Simulation summary

* BaPS3 (P21/c): PBEsol lattice constant a 6.665 Å, lattice constant b 7.611 Å, lattice constant c 11.81 Å, β of the conventional cell 123.2 °; vs experimental value: a = 6.746 Å (single crystal, 298 K, single-crystal XRD, on the paper's own axes)
* Cd5S4Se (Cm, No. 8), Cl-for-S substitution (site 1 of 4), 1 in 12: r2SCAN lattice constant a 7.305 Å, lattice constant b 4.221 Å, lattice constant c 17.42 Å, mean distance from the doped site to its 4 nearest neighbours 2.785 Å, change in volume per atom 2.114 %
* SnSeS (P1, No. 1): PBE+D3(BJ) lattice constant a 6.499 Å, lattice constant b 6.500 Å, lattice constant c 7.002 Å, density 5.279 g/cm³, mean distance to the nearest neighbour 2.626 Å, mean spacing of the layers 5.926 Å
* Li4Mg2SiSn (Cmm2, No. 35), As-for-Sn substitution, 1 in 4: PBEsol lattice constant a 9.099 Å, lattice constant b 9.096 Å, lattice constant c 6.586 Å, mean distance from the doped site to its 14 nearest neighbours 3.045 Å, change in volume per atom -1.535 %
* NbV3Se8 (C2/m, No. 12): r2SCAN lattice constant a 11.04 Å, lattice constant b 6.982 Å, lattice constant c 6.364 Å, density 5.939 g/cm³, mean distance to the nearest neighbour 2.511 Å, β of the conventional cell 90.20 °
* InGaAl2P4 (P-4m2, No. 115): PBE lattice constant a 3.968 Å, lattice constant c 11.26 Å
* Ag5CuSn2 (Pmm2): PBE lattice constant a 4.790 Å, lattice constant b 5.925 Å, lattice constant c 5.267 Å
* Hf4ZrC5 (R-3m, No. 166): PBEsol lattice constant a 3.266 Å, lattice constant c 39.99 Å
* rutile VO2: PBE lattice constant a 4.602 Å, lattice constant c 2.851 Å, density 4.563 g/cm³, mean distance to the nearest neighbour 1.930 Å, shortest distance between two atoms 1.930 Å; vs experimental value: a = 4.53, c = 2.869 Å (VO2 (R), rutile, polycrystal), density = 4.65 g/cm³ (tetragonal, theoretical density)
* Pt2GeSi (P2_1/m, No. 11), Ga-for-Si substitution, 1 in 8: PBEsol lattice constant a 5.647 Å, lattice constant b 3.653 Å, lattice constant c 6.041 Å, mean distance from the doped site to its 8 nearest neighbours 2.665 Å, change in volume per atom 0.144 %
* brownmillerite Sr2In2O5 (Ima2, No. 46), P-for-O substitution (site 3 of 3), 5% P: PBEsol lattice constant a 15.42 Å, lattice constant b 6.308 Å, lattice constant c 5.850 Å, mean distance from the doped site to its 2 nearest neighbours 2.488 Å, change in volume per atom 2.886 %
* HfZrTi2W8 (P3m1, No. 156), Nb-for-Ti substitution (next to 1 Hf, 3 Ti and 12 W), 16.7% Nb: PBE lattice constant a 5.382 Å, lattice constant c 8.620 Å, mean distance from the doped site to its 16 nearest neighbours 3.156 Å, change in volume per atom 0.058 %
* Zn2SSe (P3m1, No. 156): PBEsol lattice constant a 3.882 Å, lattice constant c 12.75 Å
* NaLiNb2O6 (R3, No. 146): r2SCAN lattice constant a 5.340 Å, lattice constant c 13.87 Å
* Ga2Al2GeO8 (C2/m, No. 12), Cl-for-O substitution (next to 2 Al), 1 in 16: PBE lattice constant a 13.57 Å, lattice constant b 3.015 Å, lattice constant c 9.891 Å, mean distance from the doped site to its 2 nearest neighbours 2.203 Å, change in volume per atom 10.68 %
* Al2PAs (R3m), S substituting for As, under +1.5% of biaxial strain in the (0001) plane ({111} on the underlying cubic axes), 1 in 7: PBEsol lattice constant a 4.001 Å, lattice constant c 18.96 Å, mean distance from the doped site to its 4 nearest neighbours 2.447 Å, change in volume per atom -0.991 %
* GeSi2N4 (R3m), O substituting for N (site 3 of 4), 1 in 16: r2SCAN lattice constant a 5.567 Å, lattice constant c 14.06 Å, mean distance from the doped site to its 4 nearest neighbours 1.992 Å, change in volume per atom 2.177 %
* normal spinel Zn2SnO4, N-for-O substitution, 12.5% N: PBE lattice constant a 8.766 Å, mean distance from the doped site to its 4 nearest neighbours 2.057 Å, change in volume per atom 0.314 %
* Hf6O (P-31c), C substituting for O, 1 in 6: r2SCAN lattice constant a 5.555 Å, lattice constant c 10.23 Å, mean distance from the doped site to its 6 nearest neighbours 2.259 Å, change in volume per atom 0.540 %
* polar orthorhombic ZrO2: PBEsol lattice constant a 5.252 Å, lattice constant b 5.048 Å, lattice constant c 5.067 Å, density 6.093 g/cm³, mean distance to the nearest neighbour 2.064 Å, shortest distance between two atoms 2.033 Å; vs experimental value: a = 5.26, b = 5.068, c = 5.077 Å (diffraction, on the paper's own axes); ZrO2 (phase not stated): density = 5.76 g/cm³
* SnSiC2 (P3m1, No. 156), Bi-for-Sn substitution (site 3 of 3), 11.1% Bi: PBE lattice constant a 3.354 Å, lattice constant c 16.72 Å, mean distance from the doped site to its 4 nearest neighbours 2.299 Å, change in volume per atom 1.549 %
* CuAgBr2 (P-4m2, No. 115): PBEsol lattice constant a 4.047 Å, lattice constant c 6.115 Å
* Ba2OI2 (Ibam, No. 72), P-for-O substitution, 1 in 10: r2SCAN lattice constant a 7.652 Å, lattice constant b 14.00 Å, lattice constant c 6.996 Å, mean distance from the doped site to its 4 nearest neighbours 2.993 Å, change in volume per atom 2.617 %
* zinc-blende AlAs (F-43m, No. 216), Hg-for-Al substitution, 1 in 27: PBE lattice constant a 5.751 Å, mean distance from the doped site to its 4 nearest neighbours 2.634 Å, change in volume per atom 0.793 %
* CdSiAs2 (R3m, No. 160): PBE lattice constant a 4.161 Å, lattice constant c 20.59 Å, density 4.686 g/cm³, mean distance to the nearest neighbour 2.439 Å, shortest distance between two atoms 2.304 Å; vs experimental value: CdSiAs2 (chalcopyrite, I-42d): density = 5.117 g/cm³ (X-ray)
* Zr2SiGe (P2_1/m, No. 11), Nb-for-Zr substitution (next to 3 Ge and 4 Si), 6.25% Nb: PBE lattice constant a 5.352 Å, lattice constant b 3.844 Å, lattice constant c 7.062 Å, mean distance from the doped site to its 7 nearest neighbours 2.797 Å, change in volume per atom -0.823 %
* Zr2TiPtSi4 (Pm, No. 6): PBE lattice constant a 5.270 Å, lattice constant b 3.830 Å, lattice constant c 6.509 Å, β of the conventional cell 96.92 °
* Ta2Nb2AsP3 (Pmm2), Si substituting for P (next to 6 Nb), 8.33% Si: r2SCAN lattice constant a 3.364 Å, lattice constant b 3.369 Å, lattice constant c 11.51 Å, mean distance from the doped site to its 6 nearest neighbours 2.577 Å, change in volume per atom 0.379 %
* TaSiC2 (P3m1, No. 156), vanadium-for-Si substitution (site 3 of 3), 1 in 9: PBEsol lattice constant a 3.237 Å, lattice constant c 16.14 Å, mean distance from the doped site to its 4 nearest neighbours 2.003 Å, change in volume per atom 0.301 %
* vysotskite (PdS) (P4_2/m, No. 84), Au-for-Pd substitution (site 3 of 3), 12.5% Au: PBE lattice constant a 6.551 Å, lattice constant c 6.680 Å, mean distance from the doped site to its 4 nearest neighbours 2.397 Å, change in volume per atom 1.524 %
* CuAlSSe (Cm), Br substituting for Se, under -2.25% of biaxial strain in the (11-20) plane (on the ordered crystal's own axes), 1 in 9: PBE lattice constant a 6.573 Å, lattice constant b 3.966 Å, lattice constant c 6.650 Å, mean distance from the doped site to its 4 nearest neighbours 2.926 Å, change in volume per atom 0.759 %
* Cd3SSeTe (Imm2): PBE lattice constant a 4.435 Å, lattice constant b 4.437 Å, lattice constant c 18.66 Å, density 5.207 g/cm³, mean distance to the nearest neighbour 2.675 Å, shortest distance between two atoms 2.608 Å